First-principles data

| compound | symmetry | system | measured | method | remark | E_vac − E_CBM [eV] |
|---|---|---|---|---|---|---|
| gamma-P3N5 | Imm2, no. 44 | (100)-oriented surface, 3.9 Å film | - | LAK | - | 4.96 |
| brucite-type H2MnO2 | - | 2D sheet, 2 layers | - | rev-vdW-DF2 | not the ground state | 2.03 |
| m-HfO2 | - | (010)-oriented surface, 5.2 Å film | HfO2 (phase not stated): electron affinity 2.5 eV | HSE06@PBE | - | 1.67 |
| As1 Ga3 P2 | Imm2, no. 44 | (010)-oriented surface, 11.8 Å film | - | revPBE | - | 3.89 |
| Hf1 O4 Zr1 | Pmmn, no. 59 | (100)-oriented surface, 7.2 Å film | - | HSE06@PBE | - | 1.70 |
| rock-salt SnTe | Fm-3m | (001) surface, 9.4 Å film | SnTe (cubic, Fm-3m): electron affinity 4.5 eV (298 K) | WC | - | 3.98 |
| MoSTe | - | sheet | - | GGA-PBE | doubtful | 4.82 |
| Ge1 Si1 | C2/c, no. 15 | (001)-oriented surface, 4.8 Å film, hydrogen-capped | - | r²SCAN | - | 2.92 |
| CdZnO2 | P3m1 | (11-20) surface, 6.9 Å film | - | GGA-PBE | - | 4.88 |
| δ-GaSe | P63mc | sheet, 2 layers | GaSe (phase not stated): electron affinity 3.35 eV | r2SCAN+D3(BJ) | - | 3.64 |
| C1 In2 S1 | P3m1, no. 156 | (11-20)-oriented surface, 7.6 Å film | - | LDA | - | 4.85 |
| SnGeN2 | Ima2 | (010) surface, 11.5 Å film | - | GGA-PBEsol | - | 3.90 |
| P2 Pb2 S7 | C2, no. 5 | (001)-oriented surface, 7.3 Å film | - | GGA-PBEsol | - | 3.83 |
| ZrO2 | Pca21 | (100) surface, 5.3 Å film | ZrO2 (phase not stated): electron affinity 2.5 eV | PBE0@PBE | - | 2.51 |
| WMoSe2Te2 | Pmn21 | sheet, 1 layer | - | GGA-PBEsol | doubtful | 4.48 |
| Al2 Si2 Sr1 | P-3m1, no. 164 | (11-20)-oriented surface, 8.4 Å film | - | GGA-PBE | - | 3.21 |
| MnPS3 | C2/m | sheet, 1 layer | - | HSE | not the ground state | 4.32 |
| MgCdZnTe3 | P3m1 | (11-20) surface, 6.8 Å film | - | PBE0@PBE | - | 3.06 |
| Cd1 Se5 Zn4 | I-4m2, no. 119 | (100)-oriented surface, 4.1 Å film | - | LDA | - | 3.54 |
| Al1 B1 N1 P1 | Cm, no. 8 | (010)-oriented surface, 7.7 Å film | - | GGA-PBE | - | 4.08 |
| α-GeSe | - | 2D sheet, 2 layers | GeSe (Pnma): electron affinity 4.27 eV (ionisation energy less the band gap) | rev-vdW-DF2 | - | 3.70 |
| rock-salt AgCl | Fm-3m | (110) surface, 3.8 Å film | AgCl (Fm-3m): electron affinity 3 eV | PW91 | - | 4.33 |
| Ca1 Cl1 F1 | P63/mmc, no. 194 | (11-20)-oriented surface, 7.9 Å film | - | r²SCAN | - | 1.19 |
| S2 Si1 | - | (110) thin film, about 14 Å thick, with Te for the outermost S | - | GGA-PBEsol | - | 4.17 |